DFT results

## ErNi4B in P6/mmm
DFT (r2SCAN) results
volume: 11.9 Å³/atom

## TaHSe in R-3m
rev-vdW-DF2 results
volume: 14.6 Å³/atom

## Sr$_3$Bi$_2$Se$_6$ in No. 12
DFT (r2SCAN) results
volume: 30.5 Å³/atom

## Na2Hf(OH)6 in R-3
r2SCAN+rVV10 results
volume: 9.4 Å³/atom
experimental value: volume 9.84 Å³/atom (diffraction)

## CrNbI6 in P-31m
DFT (r2SCAN) results
volume: 39.5 Å³/atom

## Hf$_2$Mn$_3$Ir in No. 166
DFT (r2SCAN) results
volume: 15.9 Å³/atom

## Sr$_{23}$Ca$_8$AgO$_{32}$ in No. 123
DFT (r2SCAN) results
volume: 16.3 Å³/atom

## Ba$_7$CdAs$_{16}$S$_{32}$ in No. 1
HSEsol results
volume: 25.9 Å³/atom

## YNiGe$_3$ in No. 65
DFT (r2SCAN) results
volume: 17.9 Å³/atom

## LiInSnO$_4$ in No. 91
r2SCAN+rVV10 results
volume: 12.1 Å³/atom

## TlO(CH$_4$N$_2$)(CH$_4$PO$_3$N$_2$)(CH$_5$PO$_3$N$_2$)$_2$(OH)$_2$ in No. 1
r2SCAN+rVV10 results
volume: 8.9 Å³/atom

## Ta7Al in Pm-3
DFT (r2SCAN) results
volume: 17.9 Å³/atom

## LiRh in Pm-3m
DFT (r2SCAN) results
volume: 12.0 Å³/atom

## LaScSb in No. 139
DFT (r2SCAN) results
volume: 29.0 Å³/atom

## Sc8Ti9TaB36 in R-3m
DFT (r2SCAN) results
volume: 9.2 Å³/atom

## AgCuCdSiTe$_4$ in No. 82
hybrid DFT (HSE06) results
volume: 29.9 Å³/atom

## Nb3SiTe6 in Pnma
r2SCAN+D4 results
volume: 26.4 Å³/atom
experimental value: volume 25.47 Å³/atom (diffraction)

## CuSn2 in Fm-3m
DFT (r2SCAN) results
volume: 22.1 Å³/atom

## Nd$_4$Au$_5$Zn$_3$ in No. 6
DFT (r2SCAN) results
volume: 22.0 Å³/atom

## Ba$_4$Ag$_3$In in No. 6
DFT (r2SCAN) results
volume: 37.4 Å³/atom

## ScIn7Ga24O48 in Cm
B3LYP results
volume: 12.2 Å³/atom

## CaV$_4$O$_9$ in No. 85
DFT (r2SCAN) results
volume: 12.3 Å³/atom
experimental value: volume 12.42 Å³/atom (diffraction)

## Cs$_2$Ba$_2$(CO$_3$)$_3$ in No. 199
DFT (r2SCAN) results
volume: 17.4 Å³/atom

## Sr$_2$ZnSi$_3$ in No. 69
DFT (r2SCAN) results
volume: 23.1 Å³/atom